First-principles data

## Tl2SnS3 (C2/m, no. 12)
MS2 results
volume: 28 Å³/atom
experiment: volume = 27.15 Å³/atom (diffraction)

## alpha-gallium arsenate
HSEsol results
volume: 14 Å³/atom
experiment: volume = 13.63 Å³/atom (293 K, diffraction)

## Fe2BP3O12 (P6_3/m, no. 176)
r²SCAN+D4 results
volume: 11 Å³/atom
experiment: volume = 11.49 Å³/atom (293 K, diffraction)

## TlHgCl3 (Pnma, no. 62)
r²SCAN+rVV10 results
volume: 27 Å³/atom